| Crystal | Symmetry | Case | Functional | Remark | Result | expt. |
|---|---|---|---|---|---|---|
| trigonal C$_3$Ta$_2$Ti(10$\bar{1}$0) surface | P$\bar{3}$m1, no. 164 | film thickness 5.4 Å | PET-MAD-S 1.6 (machine-learned potential) | - | γ$_{surf}$ 3.97 J/m² | - |
| monoclinic S$_2$SeZn$_3$ | Cm, no. 8 | P$_{\mathrm{Se}}$ center (site 2 of 2), 1 out of 6 | PBE | - | length of lattice vector a 14.51 Å; b-axis length 3.867 Å; cell parameter along the c axis 9.378 Å; average distance from the dopant site to its 4 nearest neighbors 2.324 Å; relative variation of the volume per atom -0.880 % | - |
| ordered Sb$_2$Se$_{0.5}$S$_{2.5}$ | - | two-dimensional (2D) nanosheet | PBE | - | average distance from each atom to its closest neighbor 2.731 Å; distance between the outermost atomic planes 6.683 Å; length of lattice vector a 3.945 Å; b-axis length 6.835 Å; average nearest-neighbor distance around Se (CN = 3) 2.967 Å; average nearest-neighbor distance around S (CN = 3) 2.732 Å | - |
| Al2PAs | P3m1 | neutral P-on-Al antisite (site 3 of 6), 48-atom cell, from the pure elements | MACE-MPA-0 (machine-learned potential) | - | defect formation energy 1.95 eV | - |
| trigonal Cd$_2$MgSeTe$_2$(11$\bar{2}$0) surface | P3m1, no. 156 | film thickness 4.5 Å | LDA | - | VBM depth below vacuum 5.89 eV | - |
| orthorhombic NbW$_3$ | Cmmm, no. 65 | - | PET-OMat-S (machine-learned potential) | - | cell volume per atom 16.6 Å3/atom | - |
| A7 Sb | - | - | r²SCAN | doubtful | electronic density of states near the Fermi level (within about 0.2 eV) 0.057 states/eV per atom | - |
| SiC | I-4m2 | In substituting for Si, under +0.5% of biaxial strain in the (001) plane, 1 in 16 | SevenNet-0+D3(BJ) (machine-learned potential) | - | substitution energy 3.52 eV | - |
| MoV4Si3 | I4/mcm | - | LDA | - | electronic density of states near the Fermi level (within about 0.4 eV) 0.707 states/eV per atom | - |
| monoclinic HfN$_3$NbTi | C2, no. 5 | - | PBEsol | - | cell volume per atom 10.4 Å3/atom | - |
| monoclinic O$_4$SeV | P2$_1$/c, no. 14 | - | HSE06 | - | theoretical HOMO-LUMO energy gap ΔE$_{HL}$ 3.131 eV; largest single-site spin moment (m$_{max}$) 1.035 μ_B | - |
| rhombohedral ordered InP$_{0.5}$Sb$_{0.5}$ | R$\bar{3}$m, no. 166 | - | PBE | - | length of lattice vector a 4.001 Å; cell parameter along the c axis 21.68 Å; density ρ 6.338 g cm⁻³; average distance from each atom to its closest neighbor 2.856 Å; smallest interatomic separation 2.770 Å | - |
| monoclinic Cr$_2$F$_5$ | C2/c, no. 15 | - | PBEsol | - | largest single-site spin moment (m$_{max}$) 2.923 μ_B | ordered moment = 3.59 μB (for Cr, the larger of two sites', assigned to Cr²⁺, at 2 K, by neutron diffraction, on a powder) |
| trigonal ordered Mg$_{0.5}$Zn$_{0.5}$O | P3m1, no. 156 | Mg$_{\mathrm{Zn}}^{0}$ center (site 2 of 4), 48-atom host supercell | PBE | - | average outward displacement of the defect's nearest neighbors -0.019 Å; largest displacement of a host atom 0.019 Å | - |
| orthorhombic BrCl$_2$CsCu(1 0 0) surface | Cmcm, no. 63 | film thickness 10.8 Å | PBEsol | - | γ$_{surf}$ 0.15 J/m² | - |
| θ-Al$_2$Cu | - | Li$_{\mathrm{Cu}}$ center, 1 out of 8 | LDA | - | electronic density of states near the Fermi level (within about 0.4 eV) 0.338 states/eV per atom | - |
| trigonal Al$_3$BGa$_5$N$_{12}$Sc$_3$ | P31m, no. 157 | - | PBEsol | - | polycrystalline longitudinal sound velocity 7.750 km s⁻¹; transverse acoustic velocity v$_T$ in polycrystalline form 3.890 km s⁻¹; Debye temperature Θ$_D$ from the average sound velocity 579.2 K | - |
| rhombohedral ordered In$_{0.8}$Ga$_{0.2}$Te | R$\bar{3}$m, no. 166 | - | r²SCAN | - | electronic density of states near the Fermi level (within about 0.4 eV) 0.430 states/eV per atom | - |
| monoclinic Co$_6$Pd | C2/m, no. 12 | - | MEAM (force field) | - | cell volume per atom 11.8 Å3/atom | - |
| rhombohedral Cu$_3$InO$_2$ | R$\bar{3}$m, no. 166 | - | LDA | - | electronic density of states near the Fermi level (within about 0.2 eV) 0.086 states/eV per atom | - |
| gamma-GaSe | - | two-dimensional (2D) nanosheet, thickness of 3 layers | HSE06@PBE | - | theoretical minimum direct energy gap 1.949 eV | GaSe (R3m): band gap = 2.3 eV (film, doped, 3 layers, 77 K, Scanning tunnelling spectroscopy) |
| CGeTi$_2$ MAX phase | P6$_3$/mmc, no. 194 | Sc$_{\mathrm{Ti}}$ center, 1 out of 16 | PBE | doubtful | substitution energy 0.31 eV | - |
| CdZnO2 | P3m1 | N substituting for O (site 2 of 8), 12.5% N | PBEsol | doubtful | total spin moment m$_s$ of the cell 0.218 μ_B; largest single-site spin moment (m$_{max}$) 0.051 μ_B | - |
| trigonal C$_3$Hf$_2$Zr | P$\bar{3}$m1, no. 164 | - | PBEsol | - | length of lattice vector a 3.272 Å; cell parameter along the c axis 8.014 Å; density ρ 10.82 g cm⁻³; average distance from each atom to its closest neighbor 2.309 Å; smallest interatomic separation 2.305 Å | - |